Computed values

Within PBE+D3(BJ), the BiSb(001) surface (P2/m) (12.8-Å-thick slab) (remark: doubtful: it includes the strain energy of another functional's geometry) is found to have a surface energy σ of 0.51 J m-2.

Within HSE06@PBE, a sheet of Ge2SSe (P21/m) (3 layers) is found to have an IP of 4.91 eV. When Ge2SSe (alloy, Pnma) is measured, the ionisation energy is 5.6 eV (XPS).

Within PW91, Li2N4Na2NbSc (Pm) is found to have an average electron effective mass of 0.44 m₀.

Within r2SCAN, Ga substituting for Si (site 1 of 2) in 4H-SiC (P63mc) (1 in 16) is found to have a length of lattice vector a of 3.084 Å, a c-axis lattice parameter of 10.15 Å and a relative change in volume per atom of 1.229 %.